{"compound": "CaMgZn2Se4", "space_group": "P1", "method": "r²SCAN", "volume [Å³ per atom]": 26.8}
{"compound": "Cd4Zn2S3Te3", "space_group": "P3m1", "method": "GGA-PBEsol", "volume [Å³ per atom]": 27.3}
{"compound": "RhGe2 (rhodium germanide)", "space_group": "Fm-3m", "method": "PET-MAD-S 1.6 (machine-learned potential)", "volume [Å³ per atom]": 16.9}
{"compound": "3R-copper scandium oxide", "method": "GGA-PBEsol", "volume [Å³ per atom]": 12.5, "observed": "volume 12.75 Å³/atom (diffraction)"}
{"compound": "TeS", "space_group": "P1", "system": "at 0.5 GPa", "method": "GGA-PBEsol", "volume [Å³ per atom]": 25.3}
{"compound": "ZrSiS4", "space_group": "I4_1/amd", "system": "at 1 GPa", "method": "HSE", "volume [Å³ per atom]": 20.8}
{"compound": "SbSe2", "space_group": "C2/m", "system": "-2% biaxial strain in the (001) plane", "method": "HSE06+D3", "volume [Å³ per atom]": 27.2}
{"compound": "In2NiIr2Ti3Si", "space_group": "Amm2", "method": "r²SCAN", "volume [Å³ per atom]": 15.6}
{"compound": "ZnSe", "space_group": "R3m", "system": "+0.5% biaxial strain in the (0001) plane", "method": "Stillinger-Weber (force field)", "volume [Å³ per atom]": 22.9, "observed": "unstrained ZnSe (F-43m): volume 22.76 Å³/atom (diffraction)"}
{"compound": "Hf6MnAs2", "space_group": "P-62m", "method": "r²SCAN", "volume [Å³ per atom]": 18.9}
{"compound": "NaLi2CrO4 (sodium lithium chromium oxide)", "space_group": "I-42m", "system": "at 5 GPa", "method": "GGA-PBEsol", "volume [Å³ per atom]": 10.2}
{"compound": "ordered PbZr0.5Ti0.5O3", "space_group": "Pmm2", "system": "+0.75% biaxial strain in the (001) plane", "method": "MACE-MPA-0 (machine-learned potential)", "volume [Å³ per atom]": 14.6}
{"compound": "ReMo2Te6 (rhenium molybdenum telluride)", "space_group": "C2/m", "method": "r²SCAN+rVV10", "volume [Å³ per atom]": 25.9}
{"compound": "AlInAuCuTe4", "space_group": "I-4", "system": "-0.8% biaxial strain in the (110) plane", "method": "HISS", "volume [Å³ per atom]": 29.6}
{"compound": "Hg3STe2", "space_group": "Imm2", "method": "LAK", "volume [Å³ per atom]": 34.3}
{"compound": "C10H8ClP3", "space_group": "P-1", "method": "r²SCAN+D3(BJ)", "volume [Å³ per atom]": 13.0}